{"formula": "rhombohedral CuSiO3·H2O", "sg": "R-3", "xc": "revTPSS", "remark": "in its own antiferromagnetic order", "net spin moment [μB per atom]": 0.00}
{"formula": "rhombohedral RbTbSe2", "sg": "R-3m", "xc": "LDA", "ΔHf [eV per atom]": -1.77}
{"formula": "defect chalcopyrite HgGa2Se4", "sg": "I-4", "xc": "B3LYP", "calculated direct band gap [eV]": 1.92, "measured": "smallest direct gap 1.95 eV (thiogallate, 300 K, optical)"}
{"formula": "IrAs3", "sg": "Im-3", "xc": "optB86b-vdW", "isotropic modulus of rigidity [GPa]": 86.5, "effective isotropic Young modulus Y [GPa]": 214, "effective isotropic Poisson ratio": 0.236, "elastic modulus C11 [GPa]": 262, "elastic modulus C12 [GPa]": 71.4, "elastic modulus C13 [GPa]": 71.4}
{"formula": "ICl", "sg": "P21/c", "xc": "B3LYP", "remark": "it relaxed far from the starting structure", "calculated E_gap [eV]": 3.49}
{"formula": "CsCl-type CsI", "sg": "Pm-3m", "xc": "PBE", "volume [Å³ per atom]": 50.8, "measured": "volume 47.62 Å³/atom (diffraction)"}
{"formula": "Be4Si2O7(OH)2", "sg": "Cmc21", "xc": "HSEsol, Reuss's bound, as under hydrostatic pressure", "bulk modulus B [GPa]": 70, "measured": "bulk modulus 70 GPa (bertrandite, single crystal, isothermal, static compression)"}
{"formula": "orthorhombic GeS2", "sg": "Fdd2", "xc": "LAK", "volume [Å³ per atom]": 26.7, "measured": "volume 24.82 Å³/atom (diffraction)"}
{"formula": "antifluorite Mg2Si", "xc": "PBE0", "unit-cell edge length a [Å]": 6.331, "measured": "a = 6.351 Å"}
{"formula": "cubic Eu3S4", "sg": "I-43d", "xc": "revPBE", "net spin moment [μB per atom]": 2.71}
{"formula": "CoSb3", "sg": "Im-3", "xc": "revPBE+D3", "remark": "without LO-TO splitting", "highest-frequency Γ mode without LO–TO splitting [cm-1]": 288, "measured": "highest zone-centre phonon 275 cm⁻¹ (skutterudite, highest infrared-active F_u mode, far-infrared spectroscopy)"}
{"formula": "cubic Tl2Cd2(SO4)3", "sg": "P213", "xc": "PBE", "unit-cell edge length a [Å]": 10.605, "measured": "a = 10.421 Å (295 K, diffraction)"}
{"formula": "hexagonal W5B21", "sg": "P63/m", "xc": "r²SCAN+rVV10, corrected for spin-orbit coupling", "ΔHf [eV per atom]": -0.21}
{"formula": "stannite Cu2CdSnSe4", "xc": "B3LYP", "ΔHf [eV per atom]": -0.51}
{"formula": "Tl2SnS3", "sg": "C2/m", "xc": "r2SCAN", "unit-cell edge length a [Å]": 23.488, "cell parameter along the b axis [Å]": 3.871, "length of lattice vector c [Å]": 7.457, "∠(a, c) [°]": 91.12}
{"formula": "NbSe3", "sg": "P21/m", "xc": "r²SCAN+D3", "unit-cell edge length a [Å]": 10.059, "cell parameter along the b axis [Å]": 3.489, "length of lattice vector c [Å]": 15.539, "∠(a, c) [°]": 108.12}
{"formula": "beta-YF3", "xc": "rVV10", "unit-cell edge length a [Å]": 6.402, "cell parameter along the b axis [Å]": 6.921, "length of lattice vector c [Å]": 4.424, "measured": "a = 6.367, b = 6.858, c = 4.393 Å (orthorhombic beta-YF3 type, 293 K, Pnma setting, X-ray diffraction, on the paper's own axes)"}
{"formula": "ScCu2", "sg": "I4/mmm", "xc": "RPBE", "volume [Å³ per atom]": 15.8}
{"formula": "bismuthinite (Bi2S3)", "sg": "Pnma", "xc": "BLYP", "remark": "it relaxed far from the starting structure", "unit-cell edge length a [Å]": 14.110, "cell parameter along the b axis [Å]": 4.114, "length of lattice vector c [Å]": 11.286, "measured": "a = 11.322 Å (powder X-ray diffraction, on the paper's own axes)"}
{"formula": "monoclinic CsBiGeS4", "sg": "P21/c", "xc": "vdW-DF3-opt2", "ΔHf [eV per atom]": -0.72}
{"formula": "L21 Co2VGa", "xc": "r²SCAN+D3", "volume [Å³ per atom]": 11.5, "measured": "volume 12.08 Å³/atom (diffraction)"}
{"formula": "cubic Ba2CoWO6", "sg": "Fm-3m", "xc": "RPBE", "unit-cell edge length a [Å]": 8.248, "measured": "a = 8.103 Å (diffraction)"}
{"formula": "cubic Pt", "sg": "Fm-3m", "xc": "revPBE+D3", "longitudinal acoustic velocity (vL) [km s⁻¹]": 4.20, "transverse elastic wave velocity [km s⁻¹]": 1.79, "characteristic Debye temperature Θ [K]": 244, "measured": "longitudinal speed of sound 4.08 km/s (ultrasonic), transverse speed of sound 1730 m/s (293 K), Debye temperature 230 K (fcc)"}
{"formula": "orthorhombic TiOCl", "sg": "Pmmn", "xc": "r²SCAN+rVV10", "unit-cell edge length a [Å]": 3.357, "cell parameter along the b axis [Å]": 3.762, "length of lattice vector c [Å]": 8.010, "measured": "a = 3.365 Å (short in-plane axis, on the paper's own axes)"}